DFT results

| crystal | space group | case | functional | result | expt. |
|---|---|---|---|---|---|
| AlBe6Fe7 | P4/mmm | treated as non-magnetic | r2SCAN | crystal density 6.15 g/cm^3; cohesive energy Ec 3.98 eV per atom; DOS at the Fermi level 1.552 per eV per atom | - |
| (021)-oriented Ni2VTa3 surface | Fmm2 | - | r2SCAN | γ_surf 2.86 J/m2 | - |
| NaNO3 (nitrate of soda) | Pnma | - | r²SCAN+rVV10 | net spin moment 0.00 μB/atom | - |
| GeSi14C15 | Cm | B substitutional on C (B_{C}) | r²SCAN+rVV10, against HSE06's band edges | acceptor ionisation energy (EA − EV) 0.82 eV; min(ET − EV, EC − ET) for the deepest defect level 0.82 eV; photon energy at the acceptor emission maximum 1.80 eV; defect capture barrier Eb (classical) 3.77 eV | - |
| AgNiO2 (silver nickel oxide) | P2_1/m | - | r2SCAN | maximum on-site magnetic moment 0.86 Bohr magnetons; saturation magnetic polarisation Js 0.00 T; abs(P(EF)) 0.00 %; lowest energy among non-FM spin configurations, referenced to FM -8.5 meV per magnetic atom | AgNiO2 (2H hexagonal, charge-ordered sqrt3 x sqrt3 cell, P6322): ordered moment = 1.522 μB (for Ni, 4 K, neutron powder diffraction) |
| AuBi2Te4 | R-3m | - | r²SCAN+rVV10 | E_f -0.13 eV per atom | - |
| CaMg3Te4O12 | P-1 | - | r2SCAN | shear modulus of elasticity 53 GPa; tensile modulus 131 GPa | - |
| AlGa4Ir2Co3 | C2/m | - | r2SCAN | shear modulus of elasticity 91 GPa; tensile modulus 238 GPa | - |